compound	space group	system	method	remark	result	experiment
AgBiO2	C2/m	+1.2% uniaxial strain along [001]	DFT (LDA)	-	atomic volume 17.5 Å³ per atom	-
WMo	#67	-1.5% biaxial strain in the (001) plane	DFT-PBE	-	density of states N(E) averaged over approximately EF ± 0.2 eV 0.544 states/eV per atom; ⟨vF⟩ 7.528 10⁵ m/s; E(ε) − E(0) 11.06 meV atom⁻¹; mean in-plane stress σ∥ (positive = tensile) -8.008 GPa	-
cadmium gallium sulfide	#66	-	PET-OMat-S (machine-learned potential)	without LO-TO splitting	maximum zone-center phonon frequency (no LO-TO splitting) 391 cm-1	CdGa2S4 (I-4): highest zone-centre phonon = 367 cm⁻¹ (infrared reflectivity)
MnFe₂	#12	-	DFT-PBEsol	doubtful	a-axis length 4.263 Å; unit-cell parameter b 2.430 Å; lattice constant c 5.997 Å; ρ_calc 8.911 g/cm3; mean nearest-neighbour (NN) spacing 2.416 Å; conventional unit cell angle β 91.07 degrees	-
RbPbI2Br	P4/mmm	at 2 GPa	DFT-PBEsol	-	relative volume variation -8.399 %	-
LiGaO2	P4/mmm	-0.8% uniaxial strain along [001]	SevenNet-l3i5+D3(BJ) (machine-learned potential)	-	atomic volume 8.4 Å³ per atom	unstrained LiGaO2 (Pna21): volume = 10.75 Å³/atom (diffraction)
Ti₈Al₄CN₃	#10	-	PET-OMAD-S (machine-learned potential)	-	atomic volume 13.0 Å³ per atom	-
calcium orthosilicate	#186	-	SevenNet-0 (machine-learned potential)	-	energy difference ΔE with respect to the Pnma phase 230.7 meV atom⁻¹	-
In₄Al₄NP₇	#8	on the lattice of Ga4Al4NP7	DFT-PBE	-	mean nearest-neighbour (NN) spacing 2.243 Å	-
Ge3SiO8	C2	-1% biaxial strain in the (001) plane	DFT (LDA)	-	average electron effective mass 0.46 m₀	-
Ti2Si3C5	R3m	-	PET-OMat-S (machine-learned potential)	-	atomic volume 11.6 Å³ per atom	-
ZrSi₂C₃	#156	-	DFT-PBEsol	-	atomic volume 12.2 Å³ per atom	-